crystal	space group	system	method	remark	result	experimental value
tetragonal AlTlCu2Se4	I-4, No. 82	-	DFT-HSE06	-	calculated widest gap in the density of states around EF 0.861 eV; calculated electronic gap between occupied and empty levels 0.741 eV	-
tetragonal SnCoK2O4	I-4, No. 82	neutral vacancy on the potassium sublattice (V_K) (site 2 of 2), 32-atom cell	TPSSh	-	calculated widest gap in the density of states around EF 1.271 eV; calculated electronic gap between occupied and empty levels 0.000 eV; net spin magnetization integrated over the cell 13 μB; highest spin magnetic moment among all atomic sites 2.720 μB	-
monoclinic Zn2Cd2STe3	Pm, No. 6	-	DFT (LDA)	-	calculated widest gap in the density of states around EF 0.529 eV; calculated electronic gap between occupied and empty levels 0.529 eV	-
Ag3PS4	Pmn21	-	M05	-	calculated widest gap in the density of states around EF 3.176 eV; calculated electronic gap between occupied and empty levels 3.176 eV	band gap 2.43 eV (powder, diffuse reflectance)
tetragonal La2BaS4	I-42d, No. 122	antimony substituting for sulfur (Sb_S), 1 in 16	HISS	doubtful	calculated widest gap in the density of states around EF 0.865 eV	-
β-trilithium tantalate	-	phosphorus substituting for oxygen (P_O) (site 4 of 4), 1 in 16	DFT-HSE06	-	calculated widest gap in the density of states around EF 1.344 eV; calculated electronic gap between occupied and empty levels 1.279 eV; net spin magnetization integrated over the cell 1 μB; highest spin magnetic moment among all atomic sites 0.347 μB	undoped Li3TaO4 (C2/c): smallest direct gap 4.85 eV (diffuse reflectance)
triclinic Sn2Si5CGe6	P1, No. 1	-	DFT-PBEsol	-	calculated widest gap in the density of states around EF 0.307 eV; calculated electronic gap between occupied and empty levels 0.307 eV	-
tetragonal Al7P2As5	I-4m2, No. 119	neutral vacancy on the aluminum sublattice (V_Al) (site 1 of 4), 70-atom cell	HISS	doubtful	calculated widest gap in the density of states around EF 1.031 eV	-
tetragonal Cr2CaSrO8	I-4m2, No. 119	neutral vacancy on the chromium sublattice (V_Cr) (site 1 of 2), 36-atom cell	DD-r2SCANH	-	calculated widest gap in the density of states around EF 3.540 eV; calculated electronic gap between occupied and empty levels 3.540 eV; net spin magnetization integrated over the cell 6 μB; highest spin magnetic moment among all atomic sites 1.329 μB	-
ZrAg2Rb2Se2Te2	C2, monoclinic	K-for-Rb substitution, 1 in 8	DFT-HSE06	-	calculated widest gap in the density of states around EF 2.424 eV; calculated electronic gap between occupied and empty levels 2.424 eV	-
rhombohedral lead hafnium oxide	R3m, No. 160	neutral vacancy on the lead sublattice (V_Pb), 35-atom cell	DFT-r2SCAN	-	calculated widest gap in the density of states around EF 3.949 eV; calculated electronic gap between occupied and empty levels 0.000 eV	undoped PbHfO3 (perovskite, Pbam): band gap 3.4 eV (optical measurement)
orthorhombic ordered Mg0.25Cd0.75Te	Amm2, No. 38	zinc substituting for cadmium (Zn_Cd) (site 1 of 2), 1 in 12	DFT-HSE06	-	calculated widest gap in the density of states around EF 1.873 eV; calculated electronic gap between occupied and empty levels 1.873 eV	-
rhombohedral ordered Ga0.375Al0.625P	R3m, No. 160	-	DFT-HSE06	-	calculated widest gap in the density of states around EF 2.239 eV; calculated electronic gap between occupied and empty levels 2.239 eV	-
orthorhombic copper metagermanate	-	palladium substituting for germanium (Pd_Ge), 25% Pd	DFT-HSE06	not the ground state; doubtful: the moment doesn't fit the electron count, so bands are partly filled on this k-mesh	calculated widest gap in the density of states around EF 0.918 eV; calculated electronic gap between occupied and empty levels 0.000 eV; net spin magnetization integrated over the cell 1 μB; highest spin magnetic moment among all atomic sites 0.751 μB	undoped CuGeO3 (orthorhombic chain germanate, Pmma): band gap 3.5 eV (optical absorption)
tetragonal NbTlNa2O4	I-42m, No. 121	neutral neon in an interstitial position (Ne_i), 32-atom cell	B3LYP	-	calculated widest gap in the density of states around EF 4.875 eV; calculated electronic gap between occupied and empty levels 4.875 eV	-
trigonal Sc2H2ClBr3	P3m1, No. 156	-	HSE06+D3(BJ)	-	calculated widest gap in the density of states around EF 3.695 eV; calculated electronic gap between occupied and empty levels 3.695 eV	-